DFT results

Task: estimate the HSE06 result for Ag3PY [P4mm, tetragonal].
Answer: calculated E_g 0.00 eV

Task: estimate the HISS result for W2Nb2CN3 [Amm2] (on the lattice of Ta2Nb2CN3).
Answer: calculated E_g 0.00 eV

Task: estimate the M05 result for AuO2Rh [R-3m, rhombohedral].
Answer: calculated E_g 2.56 eV

Q: What does HSE06 give for IrLiNbTl [F-43m, cubic]?
A: The calculated E_g is 1.35 eV.

Task: estimate the HSE06 result for Al5AsGaP5 [Cm, monoclinic] (at 2 GPa).
Answer: calculated E_g 2.13 eV

Q: What does HSE06 give for Ga2N4SnZn [I-42m, tetragonal]?
A: The calculated E_g is 1.91 eV.

Task: estimate the HSE06 result for AsGa6P5 [P-4m2, tetragonal].
Answer: calculated E_g 2.15 eV

Q: What does r2SCAN give for BaMg2O3 [Immm, orthorhombic] (-2.25% (010) biaxial strain)?
A: The calculated E_g is 3.74 eV.

Task: estimate the BLYP result for corundum-type Mn2O3.
Answer: calculated E_g 0.00 eV
In experiments on Mn2O3 (ζ, perovskite, P-1), the band gap is 0.45 eV (direct).

Task: estimate the HISS result for HfO6WZr [P312, trigonal] (remark: doubtful).
Answer: calculated E_g 0.57 eV

Q: What does DD-RSH-CAM give for GaO4Ta [Cmmm, orthorhombic] (+3% [010] uniaxial strain)?
A: The calculated E_g is 4.66 eV.
As measured, unstrained GaO4Ta (P2/c) has a band gap of 4.61 eV (powder, diffuse reflectance).

Task: estimate the HSE06 result for CSnTi2 [R3m, rhombohedral].
Answer: calculated E_g 0.00 eV